With DFT (r2SCAN), we obtain for Na2CoSn5 intermetallic [I-42d] a crystal density of 5.40 g cm⁻³, a formation energy with respect to competing phases of 140 meV per atom and a cohesive energy Ec of 2.91 eV per atom.
Calculations on TiTaCr intermetallic [Imma] with DFT (r2SCAN) yield a crystal density of 9.53 g cm⁻³, a cohesive energy Ec of 5.19 eV per atom and a DOS at the Fermi level of 1.214 per eV per atom.
Calculations on ordered Cs2Te0.25Se0.75 [I4/mmm] with DFT (r2SCAN) yield a crystal density of 3.76 g cm⁻³, a formation energy with respect to competing phases of 4 meV per atom and a cohesive energy Ec of 2.54 eV per atom.
Calculations on Fe4Ir3Ga intermetallic [P-6m2] with DFT (r2SCAN) yield a stabilisation energy of spiral magnetic order with respect to the lowest-energy collinear order of 0.0 meV per magnetic atom, a spin rotation per unit length along the spiral propagation direction of 0 ° per nm, a deviation from collinearity of the nearest mutually rotated spins in the spin spiral of 0.00 ° and a relative reduction in the energy cost of a spin twist due to competing magnetic couplings of 25 %.
With DFT (r2SCAN), we obtain for VPd2 intermetallic [Immm] a modulus of elasticity in shear of 78 GPa and a Young modulus of 203 GPa.
With hybrid DFT (HSE06), we obtain for Cu3Rh2Ir6PS16 [I-42m] a calculated energy gap of 0.0 eV.
Calculations on PNO4 [P21] with r2SCAN+rVV10 yield an average volume per atom of 13 Å³ per atom.
With r2SCAN+rVV10, we obtain for TaNb2Se5 (tantalum niobium selenide) [R3m] an average volume per atom of 21 Å³ per atom.
With DFT (r2SCAN), we obtain for Cr2FeP3 [P21/c] a modulus of elasticity in shear of 112 GPa and a Young modulus of 268 GPa.
With r2SCAN+rVV10, we obtain for AgGeSiTe4 [Pbcm] an E_f of -0.1 eV per atom.
Calculations on the CsIO3(001) surface [P21/m] (a different cut) with DFT (r2SCAN) yield a surface energy of 0.1 J m⁻².
Calculations on ZnTe (zinc telluride) with hybrid DFT (HSE06) yield a calculated direct gap Eg^dir of 2.32 eV. Experiment gives it a band gap of 2.39 eV (2 K).
With r2SCAN+U, we obtain for Co3MnF12 (cobalt manganese fluoride) [C2/c] a maximal altermagnetic spin-splitting energy of 0.45 eV, an avg. altermagnetic splitting ΔE_avg of 0.166 eV and an energy by which the lowest altermagnetic ordering is favored over its best non-AM competitor of 9.4 meV per magnetic atom.
Calculations on Cu15Fe3Sc16AlTiO38N [P3] with r2SCAN+U yield an energy lowering from the most stable collinear to a non-collinear spin structure of 24.8 meV per magnetic atom, a noncollinear stabilization energy with the crystal structure held fixed of 29.1 meV per magnetic atom, a noncoplanar energy gain ΔE vs. the lowest collinear or coplanar spin arrangement of 0.0 meV per magnetic atom, a stabilization energy of the most stable spin configuration found, collinear or not, relative to the trial's own configuration of 24.8 meV per magnetic atom, an angle between the closest noncollinear magnetic moments of 120 ° and a net magnetic moment per magnetic atom with unconstrained spin directions of 0.00 Bohr magnetons.
Calculations on the (10-11) facet of Pd3S2 (palladium sulfide) [R32] with DFT (r2SCAN) yield a vacuum work function of 4.9 eV.
Calculations on Sr3NiO5 (strontium nickel oxide) [C2/m] with r2SCAN+U yield an average volume per atom of 16 Å³ per atom.